Computed values

WC predicts that In4Sb3I3 [P2/m] (-2.25% biaxial strain in the (001) plane) has a volume per atom of 32 Å^3/atom.

SevenNet-0 (machine-learned potential) predicts that hcp Cd [P63/mmc] (remark: without LO-TO splitting) has a highest-frequency Γ mode without LO–TO splitting of 84 cm⁻¹.

GFN1-xTB (tight binding) predicts that tetragonal SnGeSi$_{6}$ [P-42m] (at a pressure of 0.5 GPa) has a lowest Γ-point phonon frequency excluding acoustic modes (imaginary reported as negative) of 59.76 cm⁻¹.

PBE+U predicts that triclinic KS$_{2}$VO$_{7}$ [P1] has a total magnetic moment per atom of 0.2 Bohr magnetons per atom.

GGA-PBE predicts that trigonal GeSi$_{7}$C$_{8}$ [P3m1] has a computed electronic band gap of 2.0 eV.

SevenNet-0 (machine-learned potential) predicts that tetragonal Ca$_{2}$ScVO$_{6}$ [I4/m] (biaxial ε$_{∥}$ = -1%, (001) plane) has a total energy per atom referenced to zero strain of 1.762 meV per atom and an avg. in-plane stress (+ = tension) of -2.434 GPa.

GGA-PBEsol gives rhombohedral RuNiSi$_{4}$ [R-3m] a density of states within about 0.2 eV of the Fermi energy of 0.349 states/eV per atom, a Hill shear modulus of 40.71 GPa, a Hill-averaged Young's modulus of 112.9 GPa, an elastic stiffness constant C$_{11}$ of 211.8 GPa, an elastic stiffness constant C$_{12}$ of 134.6 GPa and an elastic stiffness constant C$_{13}$ of 137.5 GPa.

HSE06@PBE predicts that spinel tin nitride (at a pressure of 6 GPa) has a computed smallest direct gap of 1.871 eV. Experiment gives Sn3N4 (γ, spinel, Fd-3m) at ambient pressure a band gap of 1.6 eV (direct, approximate).

PET-MAD-S 1.6 (machine-learned potential) gives Sr4PdPb [Pmn21] (-2.4% uniaxial strain along [010]) a volume per atom of 36 Å^3/atom.

MACE-MPA-0 (machine-learned potential) predicts that W2Nb2GeSi7 [Pm] has a lowest Γ-point phonon frequency excluding acoustic modes (imaginary reported as negative) of 125.5 cm⁻¹.

SevenNet-l3i5+D3(BJ) (machine-learned potential) gives ScGaMgO4 [R3m] a B$_{0}$ of 156 GPa.

GGA-PBE gives matlockite-type BaFI [P4/nmm] (-0.75% uniaxial strain along [110]) (remark: without LO-TO splitting) a highest-frequency Γ mode without LO–TO splitting of 241 cm⁻¹.

PET-MAD-S 1.6+D3(BJ) (machine-learned potential) predicts that cubic barium zirconate has a volume per atom of 15 Å^3/atom. Measurements on it find a volume of 14.73 Å³/atom (diffraction).

r2SCAN meta-GGA predicts that orthorhombic In$_{5}$P$_{2}$Sb$_{3}$ [Imm2] (uniaxially strained by -1% along [010]) has a volume per atom of 31 Å^3/atom.

TPSS gives Cu3Au-type Pt$_{3}$Zn (remark: doubtful) a ⟨v$_{F}$⟩ of 4.041 10⁵ m/s.

r2SCAN meta-GGA gives trigonal In$_{2}$AlP$_{2}$As [P3m1] a volume per atom of 25 Å^3/atom.

r2SCAN meta-GGA gives cubic strontium titanate (remark: without LO-TO splitting) a highest-frequency Γ mode without LO–TO splitting of 533 cm⁻¹. In the lab, SrTiO3 (Pm-3m) shows a highest zone-centre phonon of 546 cm⁻¹ (cubic perovskite, earlier experimental reports).

PW91 predicts that FeCo2Si [Fm-3m] (+1% biaxial strain in the (001) plane) (remark: doubtful) has a density of states within about 0.2 eV of the Fermi energy of 0.987 states/eV per atom and a spin polarization ratio near the Fermi energy of -60.98 %.

PET-OMat-S (machine-learned potential) predicts that rhombohedral CuAuZn$_{2}$Ge$_{2}$ [R3m] (uniaxially strained by -2% along [0001]) has a volume per atom of 18 Å^3/atom.

r2SCAN meta-GGA predicts that tetragonal HfO$_{2}$ (hafnium oxide) [P4$_{2}$/mnm] (keeping the VO$_{2}$ lattice) has a computed smallest direct gap of 4.715 eV. Experiment gives unstrained HfO2 (phase not stated) a smallest direct gap of 5.9 eV.

MACE-MPA-0 (machine-learned potential) gives hexagonal HgBe$_{2}$S$_{3}$ [P6$_{3}$mc] a volume per atom of 18 Å^3/atom.

HSE06@PBE gives an ultrathin sheet of AgBiCl$_{4}$ (keeping the NaBiCl$_{4}$ lattice) an ionization potential (IP) of 7.4 eV.

HSE06@PBE gives cubic CsO$_{4}$Cl (biaxial ε$_{∥}$ = +2.4%, (111) plane) a computed smallest direct gap of 7.135 eV.

GGA-PBE gives rhombohedral Zn$_{3}$InGaO$_{6}$ [R3m] (uniaxially strained by +2% along [0001]) a ⟨ε$_{⊥}$⟩ of -0.581 %.